Calculations on In₂O₃ (space group Pnma) with MACE-MPA-0 (machine-learned potential) yield a formation energy of -1.53 eV per atom. As measured, In2O3 (C-M2O3 type, Ia-3) has a formation enthalpy of -926 kJ/mol (298 K).
With vdW-DF2, we obtain for RhAg3Sn4 (space group P2/m) a formation energy of 0.03 eV per atom.
With DFT (PBE), we obtain for Cd₂SeTe (space group P-4m2) a formation energy of -0.53 eV per atom.
Calculations on Cu₅IrMoW (space group Amm2) with BLYP (remark: doubtful: it includes the strain energy of another functional's geometry) yield a formation energy of 0.24 eV per atom.
Calculations on CaGa₂Se₄ (space group I-4) with DFT (r2SCAN) yield a formation energy of -1.13 eV per atom.
With DFT (PBE), we obtain for STi (space group P6₃/mmc) (remark: doubtful: it includes the strain energy of another functional's geometry) a formation energy of -1.44 eV per atom. As measured, it has a formation enthalpy of -65 kcal/mol (298 K).
With rev-vdW-DF2, we obtain for Bi₂GeTe₄ (space group R-3m) a formation energy of -0.02 eV per atom. In experiments on Bi2GeTe4 (R-3m), the formation enthalpy is -149.8 kJ/mol (powder, 298 K, EMF of concentration cells).
With TPSS, we obtain for GeO₈SnW₂ (space group Cmm2) (remark: doubtful: it includes the strain energy of another functional's geometry) a formation energy of -1.71 eV per atom.
With DFT (PBEsol), we obtain for FeHfLa₂S₆ (space group Fm-3m) a formation energy of -1.48 eV per atom.
Calculations on Nb₃O₈Ta (space group Cmmm) with DFT (r2SCAN) yield a formation energy of -2.83 eV per atom.
Calculations on NiSeSn (space group P2₁3) with vdW-DF-cx (remark: doubtful: it includes the strain energy of another functional's geometry) yield a formation energy of -0.32 eV per atom.
Calculations on Tl2ClI (space group Amm2) with revPBE (remark: doubtful: it includes the strain energy of another functional's geometry) yield a formation energy of -0.80 eV per atom.
Calculations on Ti2Ni2GeSi (space group Pmn21) with DFT (PBE) yield a formation energy of -0.76 eV per atom.
With PET-OMat-S+D3(BJ) (machine-learned potential), we obtain for AlN (space group Fm-3m) a formation energy of -1.45 eV per atom. When AlN (hexagonal, P63mc) is measured, the formation enthalpy is -318 kJ/mol, or -1.648 eV/atom (298 K).
With DFT (PBEsol), we obtain for AlBiLa₂O₆ (space group Fm-3m) a formation energy of -2.50 eV per atom.
Calculations on IrRhAl2 (space group P4/mmm) with DFT (PBEsol) yield a formation energy of -1.02 eV per atom.